1. half-Heusler MnNiSb [F-43m]: revPBE magnetic moment 1.34 μ_B/atom [experiment: saturation moment per atom 1.33 μB (C1_b half-Heusler)]
2. tetragonal barium zirconium titanium oxide Ba₃ZrTi₂O₉ [P4/mmm, #123]: revPBE (remark: doubtful: it includes the strain energy of another functional's geometry) heat of formation -2.96 eV/atom
3. trigonal Ga₄TeSeS₂ [P3m1, #156], ε_biax = -3% in the (0001) plane: PBE+D3(BJ) energy relative to the unstrained structure 16.93 meV per atom, mean in-plane stress σ∥ (positive = tensile) -3.798 GPa
4. orthorhombic ordered Sn₀.₅Ge₀.₅S [Pmn2₁, #31], +1.8% shear, axes [001] and [100]: rev-vdW-DF2 average nearest-neighbor distance 2.556 Å, shortest bond length from Sn to its first coordination sphere 2.661 Å, maximum first-shell Sn–neighbour separation r_max 2.670 Å
5. MoNi2Sn [Fm-3m], +1.5% biaxial strain in the (001) plane: GGA-PBEsol crystal density 9.963 g/cm³, average nearest-neighbor distance 2.621 Å, shortest bond length from Ni to its first coordination sphere 2.621 Å, maximum first-shell Ni–neighbour separation r_max 2.621 Å, lattice strain perpendicular to the (001) planes -3.075 %
6. La2YAl3O9 [Cmmm]: GGA-PBEsol electron band mass 0.50 m0
7. rhombohedral PbB₂VO₆ [R3̄, #148]: MACE-MPA-0 (machine-learned potential) (remark: without LO-TO splitting) ω_max(Γ) 1082 cm⁻¹
8. GeSi2N4 [Pm], at 3 GPa: GGA-PBEsol atomic volume 10.9 Å3/atom
9. rhombohedral ordered Cd₀.₂Zn₀.₈S [R3m, #160], under uniaxial strain of +2% in the [0001] direction: DFT-LDA hole effective mass (harmonic mean over directions) 0.519 m0
10. tetragonal Ta-Co compound Ta₂Co [I4/mcm, #140]: PET-OMat-S (machine-learned potential) atomic volume 15.5 Å3/atom [experiment: volume 15.49 Å³/atom (diffraction)]
11. orthorhombic ordered Mo₀.₇₅W₀.₂₅S₂ [Pmm2, #25]: PBE+D3(BJ) hole effective mass (harmonic mean over directions) 0.701 m0
12. hexagonal Ta-Mo-Co compound TaMoCo₆ [P6̄m2, #187], ε_biax = -1.5% in the (0001) plane: GGA-PBEsol atomic volume 11.1 Å3/atom